Simulation summary

| Crystal | Symmetry | Method | Result | observed |
|---|---|---|---|---|
| ZnAlPSe | Pmn21, No. 31 | DD-RSH-CAM with spin-orbit coupling | calculated lowest direct band-to-band transition energy minus band gap in DD-RSH-CAM 0.00 eV | - |
| Be5P4N10 | Cm | DFT-PBE | ΔHf -0.83 eV atom⁻¹ | - |
| Gd5Ga3 | I4/mcm, No. 140 | DFT-r2SCAN | calculated density 7.82 g/cm3; energy above the lowest-energy combination of other phases 1 meV/atom; crystal binding energy relative to isolated atoms 4.12 eV atom⁻¹; D(EF) 0.86 per eV per atom | - |
| CuMnP2Se6 | C2 | r2SCAN+rVV10 | volume 22.6 A^3/atom | - |
| GaHfS3 | P3m1, No. 156 | DD-r2SCANH with spin-orbit coupling | calculated bandgap energy 1.72 eV | - |
| Co3B | Pnma, No. 62 | DFT-r2SCAN | maximum atomic magnetic moment μ_max 1.52 Bohr magnetons; μ0M 1.34 T; magnitude of the spin polarization at the Fermi level 62 % | ordered moment 1.116 μB (for Co, saturation magnetization), saturation moment per atom 0.833 μB (Fe3C type) |
| Cs2AgMoCl6 | Fm-3m, No. 225 | r2SCAN+rVV10 | maximum atomic magnetic moment μ_max 2.06 Bohr magnetons; μ0M 0.00 T; magnetic energy difference ΔE = E_other − EFM (lowest-energy other order) -4 meV per magnetic atom | - |
| PbMg2Se3 | P-3m1, No. 164 | r2SCAN+rVV10 | calculated lowest direct bandgap 1.83 eV | - |